{"compound": "Li3Ba2NbN4", "space_group": "C2/c", "method": "DFT-HSE06", "volume [Å3/atom]": 15.2}
{"compound": "HfMn2O3", "space_group": "No. 190", "method": "DFT-r2SCAN", "volume [Å3/atom]": 11.6}
{"compound": "low cristobalite (SiO2)", "system": "(001) facet, d_slab = 5.3 Å", "method": "DFT-r2SCAN", "calculated lowest direct bandgap [eV]": 4.060, "experiment": "bulk SiO2 (P42/mnm): optical gap = 8.75 eV (single crystal, 290 K, optical absorption threshold)"}
{"compound": "Rh4Cu", "space_group": "No. 87", "system": "(110) facet, d_slab = 8.4 Å", "method": "rev-vdW-DF2", "vacuum work function [eV]": 5.06}
{"compound": "TeP2O6F2", "space_group": "No. 147", "system": "sheet, 2 ML", "method": "mTASK", "IP [eV]": 7.10}
{"compound": "GaAl2B2P5", "space_group": "No. 44", "method": "PET-MAD-S 1.6 (machine-learned potential)", "heat of formation [eV per atom]": -0.41}
{"compound": "PdGaAl", "space_group": "No. 107", "system": "(100) facet, d_slab = 10.0 Å", "method": "HISS", "electronic density of states near the Fermi level (within about 0.2 eV) [states/eV per atom]": 0.191}
{"compound": "KLiTe", "space_group": "P4/nmm", "method": "DFT-r2SCAN", "bulk modulus B0 [GPa]": 21}
{"compound": "SnPbSi6C4Ge4", "space_group": "No. 38", "method": "DFT (LDA)", "remark": "doubtful: it includes the strain energy of another functional's geometry", "energy relative to the composition-weighted average of SnSi3C2Ge2 and PbSi3C2Ge2 in their Fmm2 forms [meV per atom]": 0.990}
{"compound": "Zr5Ge3N", "space_group": "No. 193", "method": "PET-MAD-S 1.6 (machine-learned potential)", "heat of formation [eV per atom]": -1.19}
{"compound": "SrZrO3", "space_group": "No. 15", "method": "DFT-r2SCAN", "volume [Å3/atom]": 15.6, "experiment": "SrZrO3 (Pnma): volume = 13.79 Å³/atom (diffraction)"}
{"compound": "InGa3Te3Se", "space_group": "P3m1", "system": "Bi substituting for Se, 1 in 4", "method": "CAM-B3LYP", "remark": "doubtful", "net spin magnetisation per cell [μ_B]": 0.500, "maximum site-projected spin moment [μ_B]": 0.172}